RbMgInCl6 [P312] | r2SCAN | lowest zone-center optical phonon frequency (negative if imaginary) 60.74 cm-1 | direction-averaged optical dielectric constant 2.533 | zero-frequency electronic refractive index (directional average) 1.591 | birefringence Δn (ne − no) -0.086
Pd4Au [C2/m] | r2SCAN | N(E) within ~0.2 eV of EF 1.641 states/eV per atom
delafossite silver aluminate [R-3m, No. 166] | WC | computed Eg 1.5 eV; vs lab value: band gap 3.2 eV (3-layer polytype, powder, diffuse reflectance)
Ag1 Hf2 Nb1 [P4/mmm, No. 123] | WC | computed Eg 0.0 eV
As3 B3 Ga1 Sb1 [Cm, No. 8] | r2SCAN | computed Eg 0.0 eV
Ir1 Mo1 Pt1 W1 [Pmmm, No. 47] | PBEsol | transverse elastic wave velocity in the polycrystal 3.214 km s⁻¹ | elastic Debye temperature θD 433.2 K
La1 O10 Pd4 Y3 [Pm, No. 6], ε_biax = -1.2% in the (001) plane | TASK | computed direct band gap 1.868 eV
tetragonal SrTiO3 [I4/mcm] | HSE06 | cell volume per atom 12 Å3/atom; vs lab value: volume 11.84 Å³/atom (diffraction)
Nb1 Se7 Te1 W3 [P3m1, No. 156] | rVV10 | elastic constant C33 57.90 GPa | elastic constant C44 13.21 GPa | VRH Poisson's ratio 0.245
Al1 Cr1 Cu2 O4 [C2/m, No. 12] | r2SCAN | cell volume per atom 10 Å3/atom
P2 Sc1 Ta1 [R-3m, No. 166], lattice parameters set to ScZrP2 values | LAK | N(E) within ~0.2 eV of EF 0.400 states/eV per atom | Fermi-surface average of vF 5.098 10⁵ m/s
Al7 Au1 Sr2 [P-4m2, No. 115] | PBEsol | computed Eg 0.0 eV
rutile-type iridium oxide | r2SCAN | cell volume per atom 11 Å3/atom; vs lab value: volume 10.68 Å³/atom (diffraction)
Fe1 Ga1 In1 Mn1 [Pmmm, No. 47], ε_biax = -3% in the (010) plane | PBEsol (remark: doubtful: it relaxed to a cell whose proportions differ from the given one's by over 8%) | magnetic moment 1.2 μ_B/atom
ScRh2Cu [P4/mmm] | HSE06 | elastic constant C13 153.0 GPa | elastic constant C33 199.8 GPa | elastic constant C44 85.00 GPa | VRH Poisson's ratio 0.344 | longitudinal sound velocity vl (polycrystalline) 5.214 km s⁻¹ | transverse elastic wave velocity in the polycrystal 2.539 km s⁻¹
gallium phosphide [I4mm, No. 107] | PET-OMAD-S (machine-learned potential) | cell volume per atom 18 Å3/atom; vs lab value: GaP (F-43m): volume 20.24 Å³/atom (diffraction)
Cd1 Li4 N2 [R-3m, No. 166] | rMS-RPBEl (remark: doubtful: it includes the strain energy of another functional's geometry) | E_f -0.2 eV/atom
Al1 Cu1 Ni1 Ta1 [F-43m, No. 216] | PBEsol | E_f -0.3 eV/atom
Ti2Mo2N3 [I4/mmm] | PET-OMat-S (machine-learned potential) | cell volume per atom 11 Å3/atom
As2 Ba1 Ge1 O8 [C2/m, No. 12], ε_biax = -3% in the (001) plane | PBEsol | lowest zone-center optical phonon frequency (negative if imaginary) 68.06 cm-1 | direction-averaged optical dielectric constant 3.430 | zero-frequency electronic refractive index (directional average) 1.852
NbW [Cmmm], at 10 GPa | r2SCAN | room-temperature resistivity 4 micro-ohm cm
Sn4CdPbS2Te4 [Cm] | HSE06 | computed direct band gap 0.771 eV
H6 Lu1 Na1 Ru1 [F-43m, No. 216] | r2SCAN | lattice parameter a 6.884 Å | D_calc 6.211 g/cm3 | nearest-neighbor distance averaged over all atoms 1.857 Å | minimum distance from Ru to its nearest neighbors 1.692 Å | longest Ru–neighbour distance in the first coordination sphere 1.692 Å
Ba2Ag2IBr5 [Cm] | r2SCAN | D_calc 4.755 g/cm3 | nearest-neighbor distance averaged over all atoms 2.835 Å | lattice parameter a 14.70 Å | unit-cell parameter b 9.982 Å | lattice constant c 4.842 Å | β (conventional cell) 91.80 °